compound, symmetry, system, lab value, method, remark, result
hexagonal Ag2CoCu, P-6m2, +0.5% isotropic strain within the (0001) plane, -, GGA-PBE, -, "mean Fermi velocity 4.456 10⁵ m/s; spin polarisation near the Fermi level -54.67 %; largest spin moment on one atom 1.817 μB; energy relative to the unstrained cell 0.364 meV/atom; mean in-plane stress, positive in tension 1.143 GPa"
Ni3Si, Pm-3m, -, -, r²SCAN, -, mean Fermi velocity 1.723 10⁵ m/s
L1₂-ordered AgPt3, -, +0.5% isotropic strain within the (110) plane, -, WC, doubtful, mean Fermi velocity 4.022 10⁵ m/s
monoclinic CuNi, C2/m, -1.2% strain applied along the [010] axis, -, DFT-LDA, -, "mean Fermi velocity 2.439 10⁵ m/s; energy relative to the unstrained cell 1.218 meV/atom; uniaxial stress, positive in tension -2.978 GPa"
Pb2CGe, P-4m2, -, -, r²SCAN, doubtful, mean Fermi velocity 4.743 10⁵ m/s
Ir3Pd, Pm-3m, on the lattice of Ni3Pd, -, DFT-LDA, doubtful, mean Fermi velocity 4.959 10⁵ m/s
hexagonal CoRh, P-6m2, -, -, GGA-PBE, -, "mean Fermi velocity 3.731 10⁵ m/s; spin polarisation near the Fermi level -28.48 %; largest spin moment on one atom 2.025 μB; Drude plasma energy (in the basal plane) 6.627 eV; resistivity times mean free path, ρλ (mean over directions) 6.275 10⁻¹⁶ Ω m²; resistivity times mean free path, ρλ (in the basal plane) 6.234 10⁻¹⁶ Ω m²"
CaSi2, P6/mmm, on the lattice of BaSi2, -, revPBE, doubtful, mean Fermi velocity 7.479 10⁵ m/s
tetragonal CaMgSn2, P4/mmm, -, -, optB88-vdW, doubtful, mean Fermi velocity 7.181 10⁵ m/s
NiAs-type ZrTe, P63/mmc, -, -, r²SCAN, doubtful, mean Fermi velocity 3.436 10⁵ m/s
trigonal nickel disilicide, P-3m1, -, -, GGA-PBEsol, doubtful, mean Fermi velocity 9.732 10⁵ m/s
PbNbCSn, P3m1, -, -, GGA-PBEsol, doubtful, mean Fermi velocity 3.795 10⁵ m/s
rock-salt germanium carbide, Fm-3m, -, -, GGA-PBEsol, -, mean Fermi velocity 6.953 10⁵ m/s; energy relative to the Cm structure 449.8 meV/atom
cubic HgSnZn2, F-43m, -, -, GGA-PBE, -, mean Fermi velocity 11.32 10⁵ m/s
hexagonal indium monoselenide, P63/mmc, -, -, r²SCAN, doubtful, mean Fermi velocity 6.825 10⁵ m/s
InS, P63/mmc, -, -, MS2, doubtful, mean Fermi velocity 7.285 10⁵ m/s
trigonal In2NP, P-3m1, -, -, r²SCAN, doubtful, mean Fermi velocity 7.325 10⁵ m/s
CsCl-type CaPd, Pm-3m, -, -, GGA-PBEsol, doubtful, mean Fermi velocity 6.515 10⁵ m/s
hexagonal AsFHg2, P-6m2, -, -, PBE+D3(BJ), doubtful, mean Fermi velocity 6.445 10⁵ m/s
tetragonal Co3Mn, P4/mmm, +2% isotropic strain within the (001) plane, "unstrained Co0.75Mn0.25 (alloy, Fm-3m): ordered moment = 0.6 μB (for Co, average moment)", GGA-PBEsol, -, "mean Fermi velocity 1.955 10⁵ m/s; spin polarisation near the Fermi level -47.67 %; largest spin moment on one atom 2.987 μB; energy relative to the unstrained cell 5.940 meV/atom; mean in-plane stress, positive in tension 4.254 GPa"
trigonal ordered Ta0.5Nb0.5P, P3m1, -, -, r²SCAN, -, mean Fermi velocity 2.231 10⁵ m/s
tetragonal AgGaSn, I4mm, +2% isotropic strain within the (001) plane, -, r²SCAN, doubtful, mean Fermi velocity 11.64 10⁵ m/s
tetragonal AlAs2Y, P4/mmm, -, -, DFT-LDA, -, mean Fermi velocity 6.038 10⁵ m/s; shear modulus (Hill average) 42.06 GPa; Young's modulus (Hill average) 107.7 GPa; elastic constant C11 152.3 GPa; elastic constant C12 67.30 GPa; elastic constant C13 32.23 GPa
rhombohedral HgPbSeTe, R3m, -, -, GGA-PBEsol, -, mean Fermi velocity 5.117 10⁵ m/s